DFT results

Compound & Space group & Case & Functional & Remark & Result & measured \\
\hline
gallium antimonate & P2$_1$/c, monoclinic & - & r2SCAN+rVV10 with independent particles and HSE06's gap, at 589 nm & - & birefringence at 589 nm, if that lies below the direct gap 0.088; refractive index at 589 nm, if that lies below the direct gap 1.97 & - \\
CuLiTeBr$_6$ & R3, rhombohedral & - & r2SCAN+D4, averaged at 300 K & - & mean hole mass 4.94 mₑ & - \\
Ag$_2$GeS$_3$ & Cmc2$_1$, orthorhombic & - & HSE06 hybrid DFT & - & calculated least direct gap 1.86 eV; density 4.69 g/cm³; energy above competing phases -8 meV/atom & smallest direct gap 2.13 eV (powder, UV-vis diffuse reflectance), density 4.82 g/cm³ (orthorhombic, experimental) \\
strontium carbonate & R3m, rhombohedral & - & HSE06 hybrid DFT & - & calculated band gap 6.34 eV & - \\
Li-Zn compound LiZn$_3$ & Imm2, orthorhombic & - & r2SCAN meta-GGA & - & magnetic moment 0.00 μB/atom & - \\
calcium dysprosium aluminum oxide CaDyAlO$_4$ & I4mm, tetragonal & - & r2SCAN meta-GGA & 4f moments left out & magnetic moment 0.00 μB/atom & - \\
thallous perrhenate & P$\bar{4}$, tetragonal & - & r2SCAN meta-GGA & without LO-TO splitting & highest zone-center phonon 988 cm-1 & - \\
MgGeTe$_2$ & R$\bar{3}$m, rhombohedral & - & r2SCAN, of the electrons alone, at long wavelengths & - & birefringence 0.391; refractive index 4.040 & - \\
lead bromide PbBr$_6$ & I4/mmm, tetragonal & - & r2SCAN meta-GGA & - & magnetic moment 0.00 μB/atom & - \\
Zr-Pt-Ga-Bi compound Zr$_2$Pt$_2$GaBi & P$\bar{4}$m2, tetragonal & - & r2SCAN meta-GGA & - & formation energy -0.97 eV/atom & - \\
AlNaSi$_2$S$_6$ & Cc, monoclinic & temperature: 300 & Boltzmann equation in r2SCAN & - & mean lattice thermal conductivity in r2SCAN at 300 K 0.89 W/(m K); lattice thermal conductivity in its worst direction at 300 K by the Boltzmann equation in r2SCAN 0.61 W/(m K); ratio of the best direction's lattice thermal conductivity to the worst's at 300 K by the Boltzmann equation in r2SCAN 2.06; mean width of the phonons, as a share of their frequency, at 300 K by the Boltzmann equation in r2SCAN 5.8 %; share of the lattice thermal conductivity that is tunnelling between modes at 300 K by the Boltzmann equation in r2SCAN 36 % & - \\
Ti2B2O & P-6m2 & compare: mixture & DFT-LDA & - & volume in LDA 8.67 Å³ per atom; formation energy in LDA -1.813 eV per atom & - \\
Rb4BaSb2 & R-3m & - & r2SCAN+rVV10 & - & volume 44.3 Å³/atom & - \\
alpha-sodium vanadium trioxide & - & - & r2SCAN+rVV10 & - & formation energy -2.52 eV/atom & formation enthalpy -1148 kJ/mol (298 K, Barin's thermochemical tables) \\
Mg2Pd5Zn3 & Pmmm & - & DFT (PBEsol) & - & density 8.98 g/cm³; states at Fermi level 0.22 per eV per atom & - \\
L12 AuCu$_3$ & Pm$\bar{3}$m, cubic & - & isotropic Eliashberg theory in PBEsol & - & superconducting temperature by isotropic Eliashberg theory 0.0 K & - \\